First-principles data

Ba₂GeMoO₆ (space group P4/mmm) by r2SCAN meta-GGA → magnetic moment per atom 0.1 μB/atom
SbIn₂Bi₃ (space group P6̄m2), (101̄0) in-plane biaxial strain of -1.5% by GGA-PBE (remark: doubtful: the k-mesh, or the interpolation on it, may be too coarse) → electronic DOS in a window of about ±0.2 eV centered on the Fermi energy 0.582 states/eV per atom
MoSSe, ultrathin sheet by r2SCAN meta-GGA (remark: doubtful) → WF 5.2 eV
indium monosulfide (space group R3m), in the InSe lattice by HSE06@PBE → theoretical minimum direct band gap 0.844 eV [measured: unstrained InS (Pnnm): smallest direct gap = 2.45 eV (single crystal, 290 K, electroreflectance)]
gamma-cuprous bromide (space group F4̄3m), uniaxial strain ε = +1.6% along [110] by PBE0 → theoretical minimum direct band gap 2.863 eV [measured: unstrained CuBr (F-43m): band gap = 3.08 eV]
MgCdCo4O8 (space group F-43m), -0.75% biaxial strain in the (110) plane by CHGNet 0.3.0 (machine-learned potential) → strain energy per atom 0.445 meV per atom, mean in-plane stress (negative in compression) -0.972 GPa
TaWMo₂S₈ (space group P3m1) by PET-OMat-S (machine-learned potential) (remark: doubtful: it includes the strain energy of another functional's geometry) → formation energy -0.9 eV per atom
In₆AsSb₅ (space group P3m1) by r2SCAN meta-GGA → unit cell dimension a 4.588 Å, lattice constant c 22.46 Å, mass density 5.566 g/cm^3, average nearest-neighbor distance 2.788 Å, shortest bond length from Sb to its first coordination sphere 2.821 Å, maximum first-shell Sb–neighbour separation r_max 2.848 Å
Ba₂HfZrO₆ (space group P4/mmm) by GGA-PBE → theoretical band-gap energy 3.3 eV
Sr₂TiSnO₆ (space group P4/m), (110) in-plane biaxial strain of -0.75% by PET-OMat-S (machine-learned potential) → volume 13 A^3/atom
CdZn6O7 (space group R3m) by MACE-MPA-0 (machine-learned potential) → elastic stiffness c44 28.57 GPa
Ba₂SrTi₃O₉ (space group Amm2) by GGA-PBEsol → formation energy -3.2 eV per atom
ScNbGe₂ (space group Pmn2₁), (100) in-plane biaxial strain of +0.75% by MACE-MPA-0 (machine-learned potential) → volume 18 A^3/atom
HfZrSi₂O₈ (space group I4̄m2) by rev-vdW-DF2 → theoretical minimum direct band gap 5.024 eV
HfZr3O8 (space group Amm2) by GGA-PBEsol → mass density 7.285 g/cm^3, average nearest-neighbor distance 2.071 Å, unit cell dimension a 3.579 Å, b 7.155 Å, lattice constant c 10.33 Å, ⟨dNN⟩ (Hf site, 8-fold coordination) 2.204 Å
tetragonal perovskite rubidium tantalate (space group P4mm) by r2SCAN+D3(BJ)-ATM → volume 13 A^3/atom [measured: RbTaO3 (C2/m): volume = 16.53 Å³/atom (diffraction)]